First-principles data

r2SCAN+rVV10 predicts that 2H-niobium diselenide has a calculated difference between the minimum direct gap and the fundamental band gap of the freestanding monolayer of 1.16 eV, an ionisation energy of a free-standing layer of 5.60 eV, a vacuum level difference across the freestanding monolayer of 0.00 eV, a calculated bulk-to-monolayer band-gap widening of 0.08 eV and a total magnetic moment per area of an isolated single layer of 9.5 μB per nm². r2SCAN predicts that IrMo3Te5 [P-1] has a V/N of 28 Å^3/atom. r2SCAN predicts that the copper zirconium oxide Cu$_4$ZrO$_4$ [P2$_1$/c, #14] has an enthalpy of formation of -1.5 eV/atom. r2SCAN gives cubic double perovskite barium bismuthate (311) (remark: perhaps lowered by a distortion) a surface energy per unit area of 0.6 J m⁻². classical Monte Carlo in a field (on HSE06's couplings and r2SCAN+U's moments) gives the chromium molybdenum oxide CrMoO$_4$ [Cmmm, #65] a volumetric ΔS$_{max}$ magnitude (0–5 T) of 54 mJ/(cm³ K) and a ΔS$_{max}$ magnitude (0–5 T) of 9.7 J/(kg K). r2SCAN predicts that intermetallic Y$_2$Ru$_2$Al [Immm, #71] has a V/N of 20 Å^3/atom. r2SCAN predicts that Ca2TiReO6 [#14] has a bulk modulus B$_0$ of 194 GPa. r2SCAN gives Sn [I4/mmm] (no spin) a D$_{calc}$ of 6.38 g/cm^3, an E$_{coh}$ of 3.11 eV/atom and a DOS at the Fermi level of 0.472 per eV per atom. Experimentally, Sn (I41/amd) has a cohesive energy of 302.1 kJ/mol (enthalpy of atomization at 298 K). Experimentally, Sn (body-centred tetragonal, I41/amd) has a density of 7.28 g/cm³. r2SCAN predicts that the (110) face of strontium iron ruthenium oxide Sr$_2$FeRuO$_6$ [C2/m, #12] has a surface energy per unit area of 1.4 J m⁻². r2SCAN gives CaMn3Ge [Pmma] a V/N of 19 Å^3/atom. r2SCAN predicts that the tantalum oxide Ta$_4$O$_5$ [P4$_2$/nmc, #137] has a bulk modulus B$_0$ of 272 GPa. r2SCAN gives Be$_6$P$_3$N [P-1, #2] a bulk modulus B$_0$ of 107 GPa. r2SCAN gives the gallium molybdenum nitride GaMo$_3$N$_5$ [P1, #1] a V/N of 10 Å^3/atom. r2SCAN+U gives the iron technetium oxide Fe$_2$TcO$_5$ [P-3c1, #165] a net magnetic moment μ of 0.0 μB/atom. r2SCAN predicts that the terbium magnesium sulfide Tb$_2$MgS$_4$ [Pca2$_1$, #29] (remark: 4f levels left out) has a calculated E$_g$^dir of 1.71 eV. r2SCAN predicts that the calcium lanthanum germanide Ca$_2$La$_3$Ge$_5$ [P2$_1$/c, #14] has an enthalpy of formation of -0.9 eV/atom. r2SCAN gives FeBe3 [P3m1] a max. atomic moment of 2.39 μ_B, a magnetic polarization J of 0.00 T, a modulus of the electron spin polarization P(E$_F$) of 0.00 % and a magnetic energy difference ΔE = E$_{other}$ − E$_{FM}$ (lowest-energy other order) of -12 meV per magnetic atom. r2SCAN+U gives cubic CsFeO$_2$ a max. atomic moment of 3.64 μ_B, a magnetic polarization J of 0.00 T and a magnetic energy difference ΔE = E$_{other}$ − E$_{FM}$ (lowest-energy other order) of -398.5 meV per magnetic atom. When CsFeO2 (Pbca) is measured, the ordered moment is 3.9 μB (for Fe, neutron powder diffraction). the RPA on the spins' coupling (on r2SCAN+U's orbitals) gives CuFe2Cl6 [Cc] an energy of antiparallel relative to parallel spins in the random phase approximation of -9 meV per magnetic atom. r2SCAN predicts that the copper platinum ruthenium oxide Cu$_2$PtRuO$_5$ [Pm, #6] has a net magnetic moment μ of 0.0 μB/atom. HSE06 predicts that the yttrium titanium oxide YTi$_2$O$_5$ [C2/c, #15] has a mean AM spin splitting at the HSE06 level of 0.025 eV. r2SCAN predicts that Cu9Ge [P4/mmm] has an enthalpy of formation of 0.1 eV/atom. r2SCAN predicts that germanium (Ge) [I4/mmm, #139] has a V/N of 24 Å^3/atom. In the lab, Ge (Fd-3m) shows a volume of 22.63 Å³/atom (298 K, diffraction). r2SCAN+rVV10 gives HoCCl$_6$ [P-31m, #162] (remark: 4f moments left out) a net magnetic moment μ of 0.0 μB/atom.